{"formula": "monoclinic ZrCl4", "sg": "P2/c", "xc": "SevenNet-0+D3(BJ) (machine-learned potential)", "cell volume per atom [Å³/atom]": 26.9, "observed": "volume = 27.82 Å³/atom (diffraction)"}
{"formula": "monoclinic Al2Ga", "sg": "C2/m", "xc": "PET-OMAD-S (machine-learned potential)", "cell volume per atom [Å³/atom]": 16.5}
{"formula": "trigonal ordered Al0.875In0.125N", "sg": "P3m1", "xc": "PET-OMat-S (machine-learned potential)", "cell volume per atom [Å³/atom]": 11.2}
{"formula": "orthorhombic AlYLiSi2", "sg": "Imm2", "xc": "PET-OMat-S (machine-learned potential)", "cell volume per atom [Å³/atom]": 19.2}
{"formula": "orthorhombic Al5GaAs6", "sg": "Pmm2", "xc": "DFT-LDA", "cell volume per atom [Å³/atom]": 22.3}
{"formula": "rock-salt SrTe", "xc": "PET-OMat-S+D3(BJ) (machine-learned potential)", "cell volume per atom [Å³/atom]": 36.3}
{"formula": "rhombohedral ordered PbSe0.5Te0.5", "sg": "R-3m", "xc": "MACE-MPA-0 (machine-learned potential)", "cell volume per atom [Å³/atom]": 32.8}
{"formula": "NiFe", "sg": "R-3m", "xc": "PET-OMat-S (machine-learned potential)", "cell volume per atom [Å³/atom]": 11.2, "observed": "NiFe (P4/mmm): volume = 11.49 Å³/atom (diffraction)"}
{"formula": "rhombohedral SnPbSSe", "sg": "R3m", "xc": "DFT (PBE)", "cell volume per atom [Å³/atom]": 27.5}
{"formula": "orthorhombic ordered Na2MgSe0.5S1.5", "sg": "Fmm2", "xc": "MACE-MPA-0 (machine-learned potential)", "cell volume per atom [Å³/atom]": 26.5}
{"formula": "monoclinic Zn2MgO3", "sg": "Cm", "xc": "DFT-LDA", "cell volume per atom [Å³/atom]": 11.5}
{"formula": "Ti2N2O", "sg": "Cmc21", "xc": "r2SCAN meta-GGA", "cell volume per atom [Å³/atom]": 16.4}
{"formula": "rhombohedral ordered BiSb0.25As0.75", "sg": "R3m", "xc": "DFT (PBEsol)", "cell volume per atom [Å³/atom]": 28.7}
{"formula": "rock-salt YN", "sg": "Fm-3m", "xc": "DFT (PBE)", "cell volume per atom [Å³/atom]": 14.8, "observed": "volume = 14.65 Å³/atom (diffraction)"}
{"formula": "monoclinic HfSSe", "sg": "C2/m", "xc": "PET-MAD-S 1.6+D3(BJ) (machine-learned potential)", "cell volume per atom [Å³/atom]": 24.1}
{"formula": "wurtzite BeO", "xc": "MACE-MPA-0 (machine-learned potential)", "cell volume per atom [Å³/atom]": 7.1, "observed": "volume = 6.90 Å³/atom (diffraction)"}
{"formula": "Hf2GeSi3N8", "sg": "Cm", "xc": "PET-OMat-S (machine-learned potential)", "cell volume per atom [Å³/atom]": 10.8}
{"formula": "tetragonal CdPb4Te5", "sg": "I4/m", "xc": "PET-OMAD-S (machine-learned potential)", "cell volume per atom [Å³/atom]": 32.1}
{"formula": "monoclinic ordered Zr0.5Hf0.5O2", "sg": "P2/c", "xc": "PET-OMat-S+D3(BJ) (machine-learned potential)", "cell volume per atom [Å³/atom]": 14.2}
{"formula": "orthorhombic ordered Mg1.5Zn0.5In", "sg": "Amm2", "xc": "DFT (PBE)", "cell volume per atom [Å³/atom]": 22.4}
{"formula": "orthorhombic Ti3SiO8", "sg": "C222", "xc": "rigid-ion Morse (force field)", "cell volume per atom [Å³/atom]": 10.8}
{"formula": "tetragonal SnF4", "sg": "I4/mmm", "xc": "r2SCAN+D3(BJ)", "cell volume per atom [Å³/atom]": 12.9, "observed": "volume = 13.01 Å³/atom (diffraction)"}
{"formula": "tetragonal Al2CoRu", "sg": "P4/mmm", "xc": "DFT (PBEsol)", "cell volume per atom [Å³/atom]": 12.3}
{"formula": "zinc-blende CdS", "sg": "F-43m", "xc": "SevenNet-l3i5 (machine-learned potential)", "cell volume per atom [Å³/atom]": 26.2, "observed": "volume = 24.81 Å³/atom (diffraction)"}
{"formula": "monoclinic Cd2SrP2", "sg": "C2/m", "xc": "r2SCAN meta-GGA", "cell volume per atom [Å³/atom]": 24.0}
{"formula": "monoclinic ordered Bi2S1.5Te1.5", "sg": "Cm", "xc": "MACE-MPA-0 (machine-learned potential)", "cell volume per atom [Å³/atom]": 32.2}
{"formula": "orthorhombic AlCu2Au", "sg": "Pmmm", "xc": "DFT (PBEsol)", "cell volume per atom [Å³/atom]": 13.7}
{"formula": "tetragonal ordered Al0.5Ga0.5P", "sg": "P-4m2", "xc": "rSCAN", "cell volume per atom [Å³/atom]": 20.5}
{"formula": "rhombohedral ordered InSe0.5S0.5", "sg": "R3m", "xc": "PET-OMAD-S+D3(BJ) (machine-learned potential)", "cell volume per atom [Å³/atom]": 25.9}
{"formula": "bronze-phase TiO2", "xc": "MACE-MPA-0 (machine-learned potential)", "cell volume per atom [Å³/atom]": 12.3, "observed": "TiO2 (P42/mnm): volume = 10.39 Å³/atom (300 K, diffraction)"}
{"formula": "rhombohedral ordered In0.5Ga0.5As0.5Sb0.5", "sg": "R3m", "xc": "DFT (PBE)", "cell volume per atom [Å³/atom]": 30.1}
{"formula": "trigonal ordered Mg0.5Zn0.5Te", "sg": "P3m1", "xc": "PET-OMat-S (machine-learned potential)", "cell volume per atom [Å³/atom]": 32.1}